Compound & Symmetry & System & Theory & Remark & Result & experimental value \\
\hline
monoclinic Hf₂SnSe₆ & No. 12 & 2D sheet, 2-layer slab & optB88-vdW & - & theoretical minimum direct band gap 0.727 eV & - \\
monoclinic Ca₂BiF & No. 14 & - & HISS & - & theoretical minimum direct band gap 1.752 eV; reciprocal of the direction-averaged inverse hole effective mass 0.313 m₀ & - \\
rhombohedral Ge₂HfTiO₆ & No. 160 & (112̄0) surface, 11.2 Å thick & DFT (r2SCAN) & - & theoretical minimum direct band gap 1.853 eV & - \\
triclinic Re₂SSe₂Te & No. 2 & 2D sheet, 2-layer slab & HISS & - & theoretical minimum direct band gap 2.071 eV; reciprocal of the direction-averaged inverse hole effective mass 0.736 m₀ & - \\
antifluorite Mg₂C & - & - & hybrid DFT (HSE06) & - & theoretical minimum direct band gap 2.337 eV & - \\
trigonal Ge₃Si₂C & No. 156 & (112̄0) surface, 7.3 Å thick & hybrid DFT (HSE06) & - & theoretical minimum direct band gap 0.453 eV & - \\
InGaN₂ & - & (100) slab, thickness ≈ 8 Å, indexed as {11-20} in the underlying hexagonal cell & DFT (PBEsol) & - & theoretical minimum direct band gap 0.678 eV & - \\
monoclinic KAsF₆ & No. 12 & (001) surface, 16.8 Å thick & hybrid DFT (HSE06) & - & theoretical minimum direct band gap 8.359 eV & - \\
tetragonal Ga₂PSb & No. 122 & (110) surface, 16.3 Å thick & HISS & - & theoretical minimum direct band gap 2.024 eV & - \\
SrSiO3 & Pna21 & (010) surface, 16.9 Å film & hybrid DFT (HSE06) & - & theoretical minimum direct band gap 5.344 eV & - \\
Tl2PtCl5Br & I4mm & (100) surface, 6.9 Å film & HISS & - & theoretical minimum direct band gap 3.594 eV & - \\
orthorhombic Ba₂HgSbBi & No. 36 & (100) surface, 4.9 Å thick & DFT (PBEsol) & - & theoretical minimum direct band gap 0.997 eV & - \\
rhombohedral ZnAl₄As₄Se & No. 160 & - & sX-LDA & - & theoretical minimum direct band gap 2.111 eV; reciprocal of the direction-averaged inverse hole effective mass 0.315 m₀ & - \\
Pb2SBr2 & Cmcm & - & hybrid DFT (HSE06) & - & theoretical minimum direct band gap 2.639 eV & - \\
rhombohedral Pb₄CdS₃Se₂ & No. 160 & (112̄0) surface, 4.2 Å thick & EV93 & - & theoretical minimum direct band gap 1.986 eV & - \\
monoclinic NaO₂Cl & No. 15 & (100) surface, 14.5 Å thick & DFT (PBEsol) & - & theoretical minimum direct band gap 2.539 eV & - \\
cubic Rb₃Bi & - & (110) surface, 12.6 Å thick & HISS+SOC & doubtful: the gap is so narrow that the bands may be crossed or inverted & theoretical minimum direct band gap 0.117 eV & - \\
monoclinic RbAuBr₄ & No. 14 & (001) surface, 13.1 Å thick & DFT (PBEsol) & - & theoretical minimum direct band gap 1.426 eV & - \\
trigonal InAl₃As₃Sb & No. 156 & (112̄0) surface, 4.2 Å thick & hybrid DFT (HSE06) & - & theoretical minimum direct band gap 2.567 eV & - \\
β-TeO₃ & - & (101̄0) surface, 4.3 Å thick & HISS & doubtful: the cells may differ in a second way, such as a distortion that only some of them made, so their differences needn't come from the stated change & theoretical minimum direct band gap 4.196 eV & - \\
tetragonal Cd₂Hg₂ZnS₅ & No. 119 & - & HSEsol & - & theoretical minimum direct band gap 1.375 eV & - \\
orthorhombic Ga₅P₃As₂ & No. 44 & (010) surface, 9.8 Å thick & hybrid DFT (HSE06) & - & theoretical minimum direct band gap 2.283 eV & GaP0.6As0.4 (alloy, F-43m): smallest direct gap = 2.16 eV (polycrystal, 1e+17 carriers per cm³, 300 K, electroreflectance) \\
Lu2O3 & R-3c & (10-11) surface, 9.2 Å film & DFT (r2SCAN) & - & theoretical minimum direct band gap 3.424 eV & bulk Lu2O3 (cubic, Ia-3): band gap = 5.8 eV \\
Li₂TlCl₃ & - & (010) slab, thickness t ≈ 8 Å (ordered-cell indices), In substitution at the outermost Tl sites & optB88-vdW & - & theoretical minimum direct band gap 3.232 eV & - \\
orthorhombic CsHg₂GaSe₄ & No. 23 & - & MS0 & - & theoretical minimum direct band gap 1.878 eV & - \\
orthorhombic Zr₂S₃Se & No. 31 & 2D sheet, 4-layer slab & HSEsol & - & theoretical minimum direct band gap 1.411 eV & - \\
Ba4AsP & P4/mmm & (101) surface, 8.8 Å film & hybrid DFT (HSE06) & doubtful: the gap is so narrow that the bands may be crossed or inverted & theoretical minimum direct band gap 0.382 eV & - \\
CdHg2Te3 & Cc & (010) surface, 13.8 Å film & DFT (PBEsol) & - & theoretical minimum direct band gap 0.511 eV & - \\
rhombohedral Hf₃N₄ & No. 166 & - & r2SCAN+SOC & - & theoretical minimum direct band gap 1.834 eV & Hf3N4 (I-43d): band gap = 1.8 eV (at an unstated temperature, by x-ray absorption and emission) \\
YTlGeBr6 & - & (11-20) film, about 14 Å thick (on the ordered crystal's own axes) & DFT (LDA) & - & theoretical minimum direct band gap 3.193 eV & - \\
orthorhombic CdHg₄SeTe₄ & No. 44 & - & HISS & - & theoretical minimum direct band gap 0.410 eV & - \\
CdHgTe2 & P21/c & sheet, 1 layer & HSE06+D3(BJ) & - & theoretical minimum direct band gap 2.155 eV; reciprocal of the direction-averaged inverse hole effective mass 0.640 m₀ & - \\